When the monoclinic Ag2Al (0 1 0) surface (P2_1/m) (10.4 Å thick film) is calculated with TM, the calculated band gap is 0.0 eV.
We ran DFT-PBEsol on a neutral cobalt vacancy in tetragonal CoGa4Al (I4/mcm) (supercell size: 24 atoms) and found that its average DOS within approximately ±0.4 eV of the Fermi level is 0.367 states/eV per atom.
We ran SevenNet-0 (machine-learned potential) on a neutral zinc vacancy (site 2 of 2) in tetragonal MnNiZn6 (P4/mmm) (32-atom cell, chemical potentials of the pure elements) and found that its energy of formation is 0.7 eV.
We ran HISS on the (110) surface of Cs2RbFeF6 (Fm-3m) (6.5 Å film) and found that its calculated band gap is 6.5 eV.
When the orthorhombic Ca3MgIn (0 0 1) surface (Cmcm) (8.2 Å thick film) is calculated with DFT (LDA) (remark: doubtful: it includes the strain energy of another functional's geometry), the E_surf is 0.7 J/m².
We ran DFT-HSE06 on cadmium replacing zinc (site 2 of 4) in orthorhombic BeZn7Te8 (Amm2) (substituted fraction x = 1/14) and found that its calculated largest gap near EF is 2.322 eV and its calculated highest occupied to lowest unoccupied eigenvalue gap is 2.322 eV.
We ran DFT-HSE06 on the monoclinic Ag2HgGeS3Se (0 1 0) surface (Cm) (7.9 Å thick film) and found that its E_vac − E_VBM is 6.8 eV.
When magnesium replacing molybdenum (6-fold site) in tetragonal Mo3B2 (P4/mbm) (16.7% Mg doping) is calculated with DFT-r2SCAN, the average DOS within approximately ±0.4 eV of the Fermi level is 0.323 states/eV per atom.
When the cubic MgAu2Sn (1 1 0) surface (Fm-3m) (7.1 Å thick film) is calculated with MVS (remark: doubtful), the work function Φ is 4.5 eV.
We ran r2SCAN+rVV10 on the (010) surface of LiSrAs (Pnma) (11.2 Å film) and found that its E_surf is 0.9 J/m².
We ran AM05 on a slab cut parallel to the (11-20) plane of ordered Ba0.5Sr0.5CuSi (~8 Å thick, outermost Ba replaced by Cs) and found that its calculated band gap is 0.0 eV.
We ran HSE06+D3(BJ) on a 2D sheet of 3R-WS2 (3 ML) and found that its calculated band gap is 1.7 eV. Measurements on WS2 (R3m) find an optical gap of 2.02 eV (film, 1 layer, photoluminescence band centre).
We ran r2SCAN+rVV10 on the (110) surface of Co2ZnAl3 (P4/mmm) (8.1 Å film) and found that its average DOS within approximately ±0.2 eV of the Fermi level is 0.321 states/eV per atom, its degree of spin polarisation around EF is 27.70 % and its largest on-site spin moment is 1.218 Bohr magnetons.
When the (110) surface of GdCu (Pm-3m) (14.6 Å film) is calculated with DFT-r2SCAN, the magnetic moment per atom is 3.7 μB per atom.
We ran DFT-PBEsol on a neutral gallium interstitial in tetragonal La2Pd3Ga4Sn (P-4m2) (30-atom cell, chemical potentials of the pure elements) and found that its energy of formation is 1.0 eV.
When rhombohedral MgSc4PtCu2 (R-3m) is calculated with DFT-HSE06, the calculated band gap is 0.0 eV.
When monoclinic ordered CaBiO2I0.25Cl0.75 (Cm) is calculated with DFT-HSE06, the volume is 20 Å³/atom.
We ran DFT (LDA) on the hexagonal In2Se (0001) surface (P6_3/mmc) (5.6 Å thick film) and found that its electron affinity (EA) is 3.8 eV.
We ran r2SCAN+SOC on lithium replacing gallium in rhombohedral Zr2GaC (R3m) (substituted fraction x = 1/7) and found that its average DOS within approximately ±0.4 eV of the Fermi level is 0.443 states/eV per atom.
When antimony replacing selenium in trigonal MgPb2S2Se (P3m1) (substituted fraction x = 1/4) is calculated with MACE-MPA-0 (machine-learned potential), the ΔE_sub is 2.0 eV.
When LaLu3Co2Sn5 (Cm) is calculated with DFT-PBEsol, the average DOS within approximately ±0.4 eV of the Fermi level is 0.597 states/eV per atom and the ΔH_mix relative to Lu4Co2Sn5 (C2/m) and La4Co2Sn5 (C2/m) is -4.693 meV/atom.
We ran DFT-HSE06 on Hf substituting for Y in YVO4 (Cmcm) (1 in 6) and found that its calculated largest gap near EF is 3.901 eV, its calculated highest occupied to lowest unoccupied eigenvalue gap is 0.145 eV, its M_tot per cell is 1 Bohr magnetons and its largest on-site spin moment is 0.389 Bohr magnetons. As measured, undoped YVO4 (I41/amd) has a band gap of 3.7 eV (host lattice of activated phosphor).
We ran DFT-HSE06 on a sheet of ZrSnTeS3 (remark: doubtful) and found that its work function Φ is 5.7 eV.
When YPo (Fm-3m) is calculated with TM, the average DOS within approximately ±0.2 eV of the Fermi level is 0.671 states/eV per atom and the average electron speed at the Fermi level is 6.935 10⁵ m/s.